Computed values

## Na2O2 (sodium peroxide) [#189]
DFT-LDA results
volume: 11 Å³/atom
observed: volume = 12.48 Å³/atom (diffraction)

## B2 ScCu
PET-OMat (a learned potential that was trained on PBE), at its own relaxed structure and not DFT's results
volume: 17 Å³/atom
observed: volume = 17.26 Å³/atom (diffraction)

## YAlO3 (yttrium orthoaluminate) [#62]
rev-vdW-DF2 results
volume: 10 Å³/atom
observed: YAlO3 (P63/mmc): volume = 12.34 Å³/atom (diffraction)

## Ti5Si3 [P63/mcm]
r²SCAN+D3 results
volume: 15 Å³/atom
observed: volume = 15.57 Å³/atom (diffraction)

## CdI2-type cobalt diiodide
MS2 results
volume: 32 Å³/atom

## Hg3Se2Br2 [#12]
hybrid DFT (HSE06) results
volume: 32 Å³/atom
observed: volume = 28.79 Å³/atom (diffraction)

## hcp Y [P63/mmc]
DFT-LDA results
volume: 30 Å³/atom
observed: volume = 33.01 Å³/atom (diffraction)

## Heusler Ni2HfAl [#225]
vdW-DF-cx results
volume: 14 Å³/atom

## cubic hafnium(IV) nitride [#220]
r²SCAN+D3 results
volume: 11 Å³/atom
observed: volume = 10.75 Å³/atom (diffraction)

## rock salt lithium fluoride
DFT (PBEsol) results
volume: 8 Å³/atom
observed: volume = 8.17 Å³/atom (diffraction)

## B1 potassium chloride
r²SCAN+D3 results
volume: 30 Å³/atom
observed: volume = 31.08 Å³/atom (298 K, diffraction)

## BaV2O6·H2O [#19]
r²SCAN+D4 results
volume: 13 Å³/atom

## SrCu2O2 [#141]
HSEsol results
volume: 14 Å³/atom

## Fe2B2O5 [P-1]
DFT (r2SCAN) results
volume: 10 Å³/atom

## TiAu2 [I4/mmm]
rev-vdW-DF2 results
volume: 17 Å³/atom
observed: volume = 16.74 Å³/atom (diffraction)

## HoVO4 [I41/amd]
LAK results
volume: 13 Å³/atom
observed: volume = 13.30 Å³/atom (diffraction)